Computed values

Formula & Symmetry & System & Theory & Remark & Result & measured \\
\hline
PdPtFeMn & Pmmm, #47 & in the unit cell of MnFePtNi & r2SCAN+rVV10 & - & D(E) averaged from about 0.4 eV below to about 0.4 eV above EF 0.533 states/eV per atom; largest on-site spin moment 3.609 μB & - \\
ordered Sn0.5Ge3.5Hf3 & C2/m, #12 & - & DFT-r2SCAN & - & D(E) averaged from about 0.4 eV below to about 0.4 eV above EF 0.506 states/eV per atom & - \\
Ti3WS3Se5 & Pm, #6 & in the unit cell of WMo3S3Se5 & PBE+D3(BJ) & - & D(E) averaged from about 0.4 eV below to about 0.4 eV above EF 0.519 states/eV per atom & - \\
HfZr2TiS8 & Pmm2 & - & SCAN & doubtful & D(E) averaged from about 0.4 eV below to about 0.4 eV above EF 0.285 states/eV per atom; degree of spin polarisation around EF 24.25 % & - \\
Al2B2N3As & P3m1, #156 & in the unit cell of Al2B2N3P & PBE+D3(BJ) & - & D(E) averaged from about 0.4 eV below to about 0.4 eV above EF 0.098 states/eV per atom & - \\
Ta4Ti4CN7 & Amm2, #38 & - & DFT-PBE & - & D(E) averaged from about 0.4 eV below to about 0.4 eV above EF 0.402 states/eV per atom & - \\
CsCl-type ZnMn & - & - & DFT (LDA) & - & D(E) averaged from about 0.4 eV below to about 0.4 eV above EF 0.715 states/eV per atom; largest on-site spin moment 3.110 μB & Mn0.50Zn0.50 (alloy, β1, CsCl type, Pm-3m): ordered moment 3.4 μB (for Mn, canted, total Mn moment, neutron diffraction) \\
Ta6C5 & C2/m, #12 & in the unit cell of Mo6C5 & DFT-PBEsol & - & D(E) averaged from about 0.4 eV below to about 0.4 eV above EF 0.290 states/eV per atom & - \\
Pt6ZrSi6 & P6/mmm, #191 & - & BLYP & - & D(E) averaged from about 0.4 eV below to about 0.4 eV above EF 0.575 states/eV per atom & - \\
ordered CoGe0.625Si0.375 & R3, #146 & sheared by +4.5% between the [0001] and [1-100] axes & DFT-PBE & - & D(E) averaged from about 0.4 eV below to about 0.4 eV above EF 0.469 states/eV per atom; strain-induced change in total energy 6.325 meV per atom; shear stress 3.755 GPa & - \\
VTi3Si8 & C222, #21 & (001) biaxial strain, ε = +2% & DFT-PBEsol & - & D(E) averaged from about 0.4 eV below to about 0.4 eV above EF 0.361 states/eV per atom; strain-induced change in total energy 13.08 meV per atom; half-trace of the in-plane stress tensor (compression negative) 7.465 GPa & - \\
MoTeO6 & Pmn2_1, #31 & biaxially strained by -1.5% in the (010) plane, cell otherwise fixed & rev-vdW-DF2 & doubtful & D(E) averaged from about 0.4 eV below to about 0.4 eV above EF 0.159 states/eV per atom & - \\
GaBNAs & P3m1, #156 & - & rev-vdW-DF2 & - & D(E) averaged from about 0.4 eV below to about 0.4 eV above EF 0.262 states/eV per atom & - \\
Al3Mn6TaAs3 & P-6m2, #187 & - & TPSS & - & D(E) averaged from about 0.4 eV below to about 0.4 eV above EF 0.577 states/eV per atom; degree of spin polarisation around EF 0.58 %; largest on-site spin moment 2.033 μB & - \\
NbTaSi2 & Pmm2 & at 2.5 GPa & DFT-PBE & - & D(E) averaged from about 0.4 eV below to about 0.4 eV above EF 0.479 states/eV per atom & - \\
Ti8CN3 & C222 & +3.6% biaxial strain in the (001) plane & MS2 & - & D(E) averaged from about 0.4 eV below to about 0.4 eV above EF 0.518 states/eV per atom & - \\
W2NbTaSi8 & Cmmm, #65 & ordering with Cmmm symmetry, 100% of pairs unlike & DFT-PBE & - & D(E) averaged from about 0.4 eV below to about 0.4 eV above EF 0.253 states/eV per atom & - \\
MnInO3 & Pnma, #62 & - & DFT-r2SCAN & - & D(E) averaged from about 0.4 eV below to about 0.4 eV above EF 0.146 states/eV per atom; degree of spin polarisation around EF 99.05 %; largest on-site spin moment 3.387 μB & MnInO3 (hexagonal manganite, P63cm): ordered moment 3.25 μB (for Mn, 1.5 K, neutron powder diffraction) \\
HfV5CN5 & P3m1 & -3.6% biaxial strain in the (0001) plane, other dimensions held & DFT-r2SCAN & - & D(E) averaged from about 0.4 eV below to about 0.4 eV above EF 0.538 states/eV per atom; strain-induced change in total energy 53.04 meV per atom; half-trace of the in-plane stress tensor (compression negative) -27.48 GPa & - \\
Al4Cu15 & P4/mmm, #123 & - & DFT (LDA) & - & D(E) averaged from about 0.4 eV below to about 0.4 eV above EF 0.294 states/eV per atom & - \\
Ni2Co2Nb3Si5 & Pmm2, #25 & - & AM05 & - & D(E) averaged from about 0.4 eV below to about 0.4 eV above EF 0.424 states/eV per atom & - \\
TiWCN & P3 & at 10 GPa & PW91 & - & D(E) averaged from about 0.4 eV below to about 0.4 eV above EF 0.344 states/eV per atom & - \\
Sn2NbHfO8 & P-4m2, #115 & - & DFT (LDA) & doubtful & D(E) averaged from about 0.4 eV below to about 0.4 eV above EF 0.245 states/eV per atom & - \\
Ga3B3N5As & P3m1, #156 & - & DFT-PBEsol & doubtful & D(E) averaged from about 0.4 eV below to about 0.4 eV above EF 0.109 states/eV per atom & - \\